Calculated properties

Within r2SCAN+D3(BJ), 6R-tantalum disulfide is found to have an average volume per atom of 19.2 A^3/atom. Experimentally, TaS2 (Fmm2) has a volume of 35.06 Å³/atom (diffraction).
the Ti-Ta-Co compound TiTaCo (Fmmm) ((010)-plane biaxial strain: +4.5%) was studied in PET-MAD-S 1.6 (machine-learned potential), where its average volume per atom equals 15.5 A^3/atom.